Calculated properties

formula  symmetry  system  expt.  method  result
AgIn$_{2}$Zn  No. 166  (0001) biaxial strain, ε$_{∥}$ = +2.4%, ε$_{⊥}$ = 0  -  LDA  DOS within ~0.2 eV of E$_{F}$ 0.337 states/eV per atom
AgFeGa$_{2}$Rh$_{4}$  No. 123  -  -  LDA  DOS within ~0.2 eV of E$_{F}$ 0.543 states/eV per atom; spin polarization near E$_{F}$ -6.56 %; max. atomic spin moment m$_{s}$ 3.022 μB; magnetocrystalline anisotropy energy (MAE, easy axis positive) -0.077 meV/atom; K$_{u}$ -0.900 MJ/m³; μ$_{orb}$ of the most magnetic element 0.095 μB
Fe3Si  Fm-3m  +1.2% uniaxial strain along [001]  unstrained Fe3Si (Fm-3m): ordered moment 1.2 μB (for Fe)  PBEsol  DOS within ~0.2 eV of E$_{F}$ 0.902 states/eV per atom; ⟨v$_{F}$⟩ 2.108 10⁵ m/s; spin polarization near E$_{F}$ 12.43 %; max. atomic spin moment m$_{s}$ 2.488 μB; E(ε) − E(0) 0.802 meV/atom; applied uniaxial stress (σ > 0 for tension) 2.032 GPa
MoNbW$_{5}$  No. 8  (001)-plane biaxial strain: -3%  -  r²SCAN  DOS within ~0.2 eV of E$_{F}$ 0.388 states/eV per atom; E(ε) − E(0) 43.79 meV/atom; ⟨σ$_{∥}$⟩ (tension positive) -14.62 GPa